DFT results

| formula | space group | case | measured | functional | remark | result |
|---|---|---|---|---|---|---|
| Cd1 Pb2 Sn2 Te5 | P3m1 | - | - | SevenNet-l3i5 (machine-learned potential) | - | volume 35 Å³ per atom |
| Cu1 Ga1 Pt2 | P4/mmm | - | - | HISS | - | volume 14 Å³ per atom |
| Hg1 Se3 Te1 Zn3 | Pm | - | - | PBEsol | - | bulk modulus 57 GPa |
| ilmenite-type ZnSnO3 | R-3 | - | optical gap 3.7 eV (at an unstated temperature, by optical absorption) | HSE06 | - | calculated band gap 3.4 eV |
| Al1 B2 N3 | Cmc2_1 | pressurized to 4 GPa | - | optB88-vdW | - | volume 7 Å³ per atom |
| S2 Te1 Zn3 | I-4m2 | - | - | LDA | doubtful: it includes the strain energy of another functional's geometry | formation energy -0.7 eV per atom |
| MgZnHfTiN4 | P2/m | - | - | r2SCAN | - | highest zone-centre vibration of the computed cell 702.7 cm⁻¹ |
| Ag1 Al1 Se2 | P-4m2 | - | Ag1 Al1 Se2 (I-42d): band gap 2.55 eV | SCAN | - | calculated band gap 1.2 eV |